{"formula": "ordered In₀.₅Ga₀.₅S₀.₂₅Se₀.₇₅", "sg": "P3m1", "case": "uniaxial strain ∥ [112̄0]: -3%", "xc": "GW (G₀W₀@PBEsol)", "theoretical E_g (direct) [eV]": 1.358}
{"formula": "La₃InB", "sg": "Pm3̄m", "xc": "PBE", "Voigt-Reuss-Hill Poisson ratio ν_VRH": 0.281, "longitudinal sound velocity v_l (polycrystalline) [km s⁻¹]": 3.578, "shear sound speed (polycrystalline) [km s⁻¹]": 1.976, "Debye temperature derived from elastic moduli [K]": 210.1}
{"formula": "Sn3Ge3N8", "sg": "R3", "xc": "PET-OMat-S (machine-learned potential)", "E_f [eV/atom]": 0.18}
{"formula": "bct Sn", "sg": "I4/mmm", "case": "-2.4% biaxial strain in the (110) plane", "lab value": "unstrained Sn (I4/mmm): volume = 29.51 Å³/atom (diffraction)", "xc": "LDA", "average volume per atom [Å^3/atom]": 25.5}
{"formula": "BaLi2Se2", "sg": "I4/mmm", "xc": "PBEsol", "average volume per atom [Å^3/atom]": 22.2}
{"formula": "FePtPdNi", "sg": "Pmmm", "case": "-2.4% biaxial strain in the (010) plane", "xc": "WC", "mean density of states in a window of roughly ±0.2 eV centred on E_F [states/eV per atom]": 0.896, "average Fermi velocity [10⁵ m/s]": 3.102, "spin polarization P close to the Fermi level [%]": -53.66, "maximum site-projected spin moment [Bohr magnetons]": 3.188}
{"formula": "MoNbS₂Se₂", "sg": "P3m1", "case": "using the MoReS₂Se₂ cell parameters", "xc": "PBE+D3(BJ)", "mean density of states in a window of roughly ±0.2 eV centred on E_F [states/eV per atom]": 0.483}
{"formula": "cubic indium monoarsenide", "sg": "F4̄3m", "case": "-0.8% isotropic strain within the (001) plane", "xc": "PBEsol", "E_strain [meV atom⁻¹]": 0.817, "mean in-plane stress σ_∥ (positive = tensile) [GPa]": -0.595}
{"formula": "LiZn₂Tl", "sg": "I4/mmm", "xc": "PBE", "average volume per atom [Å^3/atom]": 18.6}
{"formula": "BaSnO₂", "sg": "P4mm", "xc": "LDA", "remark": "doubtful", "harmonic mean of the directional hole effective masses [m₀]": 0.767}
{"formula": "PbSi₄CGe₄", "sg": "R3m", "case": "at 6 GPa", "xc": "PBE+rVV10L", "mean density of states in a window of roughly ±0.2 eV centred on E_F [states/eV per atom]": 0.275}
{"formula": "PbCu₂", "sg": "I4/mmm", "xc": "EAM (force field)", "average volume per atom [Å^3/atom]": 17.8}
{"formula": "TlAsS₂", "sg": "R3̄m", "xc": "PET-OMat-S (machine-learned potential)", "lowest optical-branch frequency at the BZ center (negative for an imaginary mode) [cm⁻¹]": -68.48}
{"formula": "SrAl₂TiO₆", "sg": "R32", "case": "at 5 GPa", "xc": "r2SCAN", "harmonic mean of the directional hole effective masses [m₀]": 1.304}
{"formula": "L12 Fe3Pt", "sg": "Pm-3m", "lab value": "saturation moment per atom = 2.2 μB (Cu3Au (L1_2) type, ordered, extrapolated to 0 K, magnetization)", "xc": "r2SCAN", "magnetization M [μB/atom]": 2.27}
{"formula": "copper tungsten sulfide", "case": "atomically thin sheet, biaxial in-plane strain ε = +2%", "xc": "rev-vdW-DF2", "theoretical band gap [eV]": 1.59}
{"formula": "Sc₂CO", "sg": "P3m1", "case": "using the Ga₂CO cell parameters", "xc": "HSEsol", "theoretical E_g (direct) [eV]": 2.088}
{"formula": "ordered YGaAl₀.₅In₀.₅N₃", "sg": "P1", "case": "ordered P1 structure with 50% unlike-atom pairs", "xc": "PET-MAD-S 1.6+D3(BJ) (machine-learned potential)", "average volume per atom [Å^3/atom]": 13.6}
{"formula": "AgBiCl₄", "case": "atomically thin sheet, uniaxial strain of +4% parallel to the shortest primitive vector", "xc": "PBE+D3", "electron affinity [eV]": 4.80}
{"formula": "WGeSi", "sg": "I4mm", "case": "at 6 GPa", "xc": "PBEsol", "lowest optical-branch frequency at the BZ center (negative for an imaginary mode) [cm⁻¹]": 196.9}
{"formula": "ditantalum pentoxide", "sg": "I4/mmm", "lab value": "Ta2O5 (phase not stated): formation enthalpy = -489 kcal/mol (298 K)", "xc": "BLYP", "E_f [eV/atom]": -2.99}
{"formula": "Na₂NiCl₄", "sg": "I4₁/amd", "case": "ferromagnetic configuration", "xc": "HSE06", "maximum site-projected spin moment [Bohr magnetons]": 1.605}
{"formula": "In3AlGaAs5", "sg": "Cm", "case": "+1% uniaxial strain along [010], other dimensions held", "xc": "PBEsol", "average nearest-neighbor distance [Å]": 2.517, "shortest bond length from Al to its first coordination sphere [Å]": 2.457, "maximum first-shell Al–neighbour separation r_max [Å]": 2.496}
{"formula": "AuAg₂Bi₂", "sg": "Cmce", "xc": "MS2", "mean density of states in a window of roughly ±0.2 eV centred on E_F [states/eV per atom]": 0.398}